DFT results

HSE gives Co4Al3Si (P4/mmm) (remark: doubtful) a volume per atom of 11.1 Å³/atom. r2SCAN+D4 predicts that In3Al2P5 (I-4m2) has a volume per atom of 23.3 Å³/atom. rVV10 gives AlSH (P1) a volume per atom of 19.0 Å³/atom. HSE gives SrCuGe (P63/mmc) (+1.6% biaxial strain in the (11-20) plane) a volume per atom of 24.3 Å³/atom. r2SCAN+SOC gives MgScTi2N (P4/mmm) a volume per atom of 15.7 Å³/atom. HISS predicts that CaCu2SiSe4 (I-42m) has a volume per atom of 23.3 Å³/atom. PET-MAD-S 1.6+D3(BJ) (machine-learned potential) gives ScAl2N3 (P3m1) a volume per atom of 11.6 Å³/atom. LDA gives calcium hafnium oxide (R3c) a volume per atom of 12.3 Å³/atom. r²SCAN gives NbCu (Cmcm) a volume per atom of 14.8 Å³/atom. PET-OMAD-S (machine-learned potential) gives BTaO4 (I41/amd) a volume per atom of 8.8 Å³/atom. When BTaO4 (I41/amd) is measured, the volume is 8.82 Å³/atom (diffraction). mBEEF gives AgAuIn2Te4 (Fmm2) a volume per atom of 36.8 Å³/atom. r2SCAN+SOC predicts that GeSi8C (R3m) has a volume per atom of 18.4 Å³/atom. r2SCAN+rVV10 gives TiCoGe2Si2 (R3m) a volume per atom of 15.2 Å³/atom. HSE gives LaMnSbO6 (P312) (under biaxial strain of -2% in the (10-10) plane) a volume per atom of 12.8 Å³/atom. HSE predicts that YScAg4 (C2/m) has a volume per atom of 20.2 Å³/atom. PET-MAD-S 1.6 (machine-learned potential) gives Cd2Zn3S3Se2 (R3m) a volume per atom of 23.0 Å³/atom. N12 predicts that Cu2ZnSnS2Te2 (Fmm2) has a volume per atom of 23.6 Å³/atom. HSE12s predicts that CuCoP (F-43m) has a volume per atom of 12.0 Å³/atom. LDA predicts that cadmium tin diarsenide (P-4m2) has a volume per atom of 27.0 Å³/atom. r²SCAN gives ScInGaN3 (P3m1) a volume per atom of 11.2 Å³/atom. GGA-PBEsol predicts that CaInAlSe4 (I-4) has a volume per atom of 27.5 Å³/atom. r²SCAN gives Nb2WMo (P4/mmm) a volume per atom of 16.7 Å³/atom. GGA-PBEsol predicts that B3N2P (I-4m2) (under an applied pressure of 3 GPa) has a volume per atom of 7.5 Å³/atom. r²SCAN predicts that Sr2MnMgO2Se2 (Cm) has a volume per atom of 21.5 Å³/atom.